Computed values

Formula & Symmetry & Case & Theory & Remark & Result & measured \\
\hline
HfGeS2 & R-3m & on the lattice of HfSnS2 & PET-OMat-S (machine-learned potential) & - & minimum optical phonon frequency ω$_{min}$ at the Γ point (imaginary modes negative) -30.70 cm^-1 & - \\
tetragonal Ba$_{2}$HgP$_{2}$ & I4/mmm & - & BLYP & - & calculated minimum direct band gap 0.862 eV & - \\
orthorhombic BaMgSe$_{2}$ & Cmcm & - & HSE06 & - & average volume per atom 30 A^3/atom & - \\
TaMo4CN4 & P3m1 & - & PBEsol & - & average volume per atom 10 A^3/atom & - \\
orthorhombic CsPbBr3 & Pnma & -0.8% uniaxial strain along [010] & LAK & - & calculated VBM–CBM gap 3.5 eV & - \\
trigonal calcium metatantalate & P$\bar{3}$1m & - & LDA & - & ΔH$_{f}$ -3.3 eV/atom & - \\
rhombohedral Sb$_{2}$InGaS$_{6}$ & R3 & - & PBEsol & - & ΔH$_{f}$ -0.4 eV/atom & - \\
LiCu2VS4 & P-42m & - & HSE06 & - & ΔH$_{f}$ -0.9 eV/atom & - \\
full-Heusler Co$_{2}$FeIn & - & - & SevenNet-0 (machine-learned potential) & - & ΔH$_{f}$ 0.0 eV/atom & - \\
cubic NaCaP & F$\bar{4}$3m & - & HSE06 & - & calculated VBM–CBM gap 2.6 eV & - \\
cubic gallium(III) nitride & - & under biaxial strain of -2% in the (110) plane & GFN1-xTB (tight binding) & - & average volume per atom 13 A^3/atom & unstrained GaN (P63mc): volume 11.52 Å³/atom (diffraction) \\
Be2Zn3Se5 & R3m & - & r²SCAN & without LO-TO splitting & top zone-centre optical mode 546 cm^-1 & - \\
tetragonal ScAg$_{5}$Si & P4/mmm & - & SOGGA & - & mean density of states in a window of roughly ±0.2 eV centred on E$_{F}$ 0.492 states/eV per atom & - \\
orthorhombic strontium hafnate & Cmcm & - & DD-r²SCANH & - & calculated minimum direct band gap 6.711 eV & SrHfO3 (Pnma): band gap 6.1 eV (film, spectroscopic ellipsometry) \\
weberite-type La$_{3}$TaO$_{7}$ & - & - & HSE06 & - & calculated minimum direct band gap 5.126 eV & band gap 4.6 eV (orthorhombic weberite) \\
MnSiO3 & Pmma & - & r²SCAN+rVV10 & not the ground state & magnetization M 1.0 μB/atom & - \\
ZrTiHfN3 & Imm2 & - & LDA & doubtful: it includes the strain energy of another functional's geometry & ΔH$_{f}$ -2.2 eV/atom & - \\
tetragonal BaNi$_{2}$P$_{2}$ & I4/mmm & - & AM05 & - & average volume per atom 18 A^3/atom & - \\
B1 hafnium mononitride & - & under biaxial strain of -1% in the (111) plane & HSE06 & - & average volume per atom 11 A^3/atom & unstrained HfN (Fm-3m): volume 11.53 Å³/atom (diffraction) \\
AlBN2 & R3m & - & HSE06+BSE & - & index of refraction n at a wavelength of 589 nm accounting for electron-hole attraction 2.280 & - \\
NaZnP & P-6m2 & - & PBEsol & - & m$_{e}$* 0.40 m₀ & - \\
rhombohedral MgCd$_{3}$STe$_{3}$ & R3m & - & PBEsol & - & average volume per atom 31 A^3/atom & - \\
tetragonal AgIn$_{2}$PSe$_{2}$ & I$\bar{4}$m2 & - & PET-MAD-S 1.6 (machine-learned potential) & - & elastic tensor component C$_{44}$ 23.16 GPa; ν (Hill average) 0.348; longitudinal sound speed in the polycrystalline material 3.771 km s⁻¹; transverse sound velocity v$_{t}$ of the polycrystalline aggregate 1.823 km s⁻¹; elastic-constant Debye temperature T$_{D}$ 202.9 K & - \\
orthorhombic K$_{2}$NaSbS$_{2}$Se$_{2}$ & Fmm2 & - & WC & doubtful: it includes the strain energy of another functional's geometry & ΔH$_{f}$ -0.8 eV/atom & - \\